DFT results

- AcCrO$_4$F in C2/m: r2SCAN volume 19 Å³ per atom
- BaGdCuSe2S in Cmcm: r2SCAN+rVV10 volume 25 Å³ per atom
- Pr2CBr in P63/mmc: r2SCAN volume 24 Å³ per atom
- ScPt$_2$Zn$_2$Ga$_2$ in R$\bar{3}$m: r2SCAN volume 16 Å³ per atom
- Ti$_8$FeSi$_2$ in Immm: r2SCAN volume 15 Å³ per atom
- LaPd5Si2 in Immm: r2SCAN volume 17 Å³ per atom
- LuMnSi in Pnma: r2SCAN volume 18 Å³ per atom; vs observed: volume = 17.65 Å³/atom (diffraction)
- LaAsO in P2$_1$/m: r2SCAN volume 21 Å³ per atom
- LiTl3Ce2S6 in C2/m: r2SCAN+rVV10 volume 26 Å³ per atom
- NpB$_4$ in P4/mbm: r2SCAN volume 10 Å³ per atom
- Mg4Pt2Au in R-3m: r2SCAN volume 18 Å³ per atom
- La$_2$Ni$_3$Ru in R$\bar{3}$m: r2SCAN volume 17 Å³ per atom
- CaFe$_2$Al$_9$ in P6/mmm: r2SCAN volume 17 Å³ per atom
- Ca$_3$IrGa$_3$ in C2/m: r2SCAN volume 23 Å³ per atom
- Ac3Al2CrO9 in P-3m1: r2SCAN+U volume 12 Å³ per atom
- Ca2ScAg2 in P4/mbm: r2SCAN volume 26 Å³ per atom